Ge2 O8 Si1 Ti1 [Pmmn, no. 59] was studied in r2SCAN, where its density equals 5.233 g/cm^3, its average nearest-neighbor distance ⟨dNN⟩ equals 1.833 angstrom, its lattice constant a equals 6.207 angstrom, its lattice parameter b equals 6.253 angstrom, its unit-cell edge length c equals 5.710 angstrom and its mean bond length at the Ti site for 6-fold coordination equals 1.937 angstrom.
A sheet of BiBr3 [C2/m] (1 layer) was studied in r2SCAN+D3(BJ), where its E_vac − E_CBM equals 4.09 eV.
A (100)-oriented surface of Ge3 Ni1 Pt2 Ti3 [I-4m2, no. 119] (8.3 Å slab) was studied in MACE-MPA-0 (machine-learned potential), where its specific surface energy equals 1.64 J/m^2.
A (110)-oriented surface of rock-salt NaCl [Fm-3m, no. 225] (9.9 Å slab) was studied in PBE+D4, where its ionization potential equals 6.22 eV. Measurements on NaCl (Fm-3m) find an ionisation energy of 8.54 eV (photoelectric threshold).
Within PBE, Ag2 Au3 Bi1 [R32, no. 155] is found to have an electronic density of states near the Fermi level (within about 0.4 eV) of 0.259 states/eV per atom and an E_mix (ref. Au5Bi and Ag5Bi, both R32) of -24.76 meV per atom.
Within PET-OMat-S (machine-learned potential), Co1 Zn1 [P6_3/mmc, no. 194] is found to have a minimum optical phonon frequency ω_min at the Γ point (imaginary modes negative) of 89.12 1/cm.
Within PBEsol, a (11-20)-oriented surface of As1 Ga1 In1 N1 [P3m1, no. 156] (7.2 Å slab) is found to have an E_vac − E_CBM of 4.38 eV.
Al1 Ga2 In1 N6 Y2 [P1, no. 1] was studied in PBE, where its mean bond length at the In site for 4-fold coordination equals 2.166 angstrom.
Within RPBE, a (100)-oriented surface of Ge1 O4 Si1 [P2_1, no. 4] (8.8 Å slab) is found to have an E_vac − E_CBM of 5.19 eV.
Within LDA, the (010) surface of BaSnS2 [P21/c] (11.9 Å film) is found to have an ionization potential of 3.91 eV.
Within PBE, a neutral H interstitial defect in Mo1 W1 [Cmmm, no. 65] (Mo-rich limit, 32-atom supercell) is found to have an E_f of 0.71 eV.
Within HSE06+D4, Ag1 Li1 O1 [P-42m, no. 111] is found to have a computed max. energy gap near EF of 1.961 eV and a computed energy gap between occupied and unoccupied states of 1.961 eV.
A 2D sheet of 1T-SnSe2 (thickness of 4 layers) was studied in HSE06@PBE, where its ionization potential equals 6.30 eV.
Within PBEsol, C6 Li1 Na5 [Imm2, no. 44] is found to have an average electron effective mass of 0.83 m_0.
Within AM05+SOC, Mo substituting for W in TaW [Cmmm] (25% Mo) is found to have an electronic density of states near the Fermi level (within about 0.4 eV) of 0.708 states/eV per atom.
Within r2SCAN, N5 Nb1 Ta4 [P-6m2, no. 187] is found to have a lattice constant a of 2.943 angstrom and a unit-cell edge length c of 14.43 angstrom.
A 2D sheet of Ga1 In1 S1 Se1 [R3m, no. 160] (thickness of 4 layers) was studied in PBE+D3 (remark: doubtful), where its ionization potential equals 4.44 eV.
Within SevenNet-l3i5+D3(BJ) (machine-learned potential), Cs3 O4 Rb5 [Cm, no. 8] is found to have an arithmetic mean of the Voigt and Reuss shear moduli of 3.78 GPa, a polycrystalline Young's modulus (Hill) of 10.23 GPa, a Γ-point frequency of the computational cell's topmost phonon branch of 252.0 1/cm, a νH of 0.354, a polycrystalline P-wave velocity of 2.113 km s⁻¹ and a vt (polycrystal) of 1.005 km s⁻¹.
Bi on the Mo site in Mo1 Se4 Ta1 [P-6m2, no. 187] (substituted fraction x = 1/4) was studied in rev-vdW-DF2 (remark: doubtful), where its electronic density of states near the Fermi level (within about 0.4 eV) equals 0.584 states/eV per atom.
A (100)-oriented surface of O2 Zr1 [P4_2/nmc, no. 137] (10.8 Å slab) was studied in LDA, where its ionization potential equals 6.11 eV.
tetragonal BaO2 [I4/mmm] was studied in LAK (remark: doubtful: it includes the strain energy of another functional's geometry), where its ΔEf equals -2.18 eV/atom. Experimentally, it has a formation enthalpy of -634.2 kJ/mol (298 K, Kubaschewski thermochemical tables).
N substituting for C (site 1 of 6) in NbSiC2 [P3m1] (16.7% N) was studied in r2SCAN, where its electronic density of states near the Fermi level (within about 0.4 eV) equals 0.385 states/eV per atom.
Mo2 N1 [R-3m, no. 166] was studied in WC (remark: doubtful: it includes the strain energy of another functional's geometry), where its ΔEf equals -0.51 eV/atom. As measured, Mo2 N1 (phase not stated) has a formation enthalpy of -19.5 kcal/mol (298 K).
Within PBE, a (100)-oriented surface of Al1 Ge1 Y1 [Cmcm, no. 63] (4.1 Å slab) is found to have a vacuum work function of 3.55 eV.
Co4 Rh1 [Immm, no. 71] was studied in LDA, where its magnetic moment equals 1.31 μB/atom.
Within WC, a (110)-oriented surface of L10 NiPt [P4/mmm, no. 123] (9.5 Å slab) is found to have a computed band-gap energy of 0.00 eV. In experiments on bulk Pt0.5Ni0.5 (alloy, disordered fcc, Fm-3m), the band gap is 0 eV (a metal, no gap).
Within LDA, Al1 Cd3 Mg3 [Cm, no. 8] is found to have a density of 5.272 g/cm^3, an average nearest-neighbor distance ⟨dNN⟩ of 2.933 angstrom, a lattice constant a of 9.638 angstrom, a lattice parameter b of 3.115 angstrom, a unit-cell edge length c of 9.202 angstrom and a cell angle beta (conventional cell) of 94.61 degrees.
Within PBE+D3(BJ), Al2 Cu1 [Pmmm, no. 47] is found to have an electronic density of states near the Fermi level (within about 0.2 eV) of 0.300 states/eV per atom.
Al5 Ga1 N6 [P31m, no. 157] was studied in r2SCAN+D4, where its average electron effective mass equals 0.30 m_0.
The (001) surface of AgAl [I41/amd] (12.5 Å film) was studied in PBE, where its average nearest-neighbor distance ⟨dNN⟩ equals 2.858 angstrom, its film thickness (nucleus to nucleus) equals 10.53 angstrom and its shortest interatomic distance d_min equals 2.857 angstrom.
A (10-10)-oriented surface of Re2 Y1 [P6_3/mmc, no. 194] (4.7 Å slab) was studied in AM05, where its electronic density of states near the Fermi level (within about 0.2 eV) equals 0.942 states/eV per atom.
Within r2SCAN, a (11-20)-oriented surface of Hf1 N2 V1 [P-6m2, no. 187] (7.3 Å slab) is found to have an electronic density of states near the Fermi level (within about 0.2 eV) of 0.519 states/eV per atom.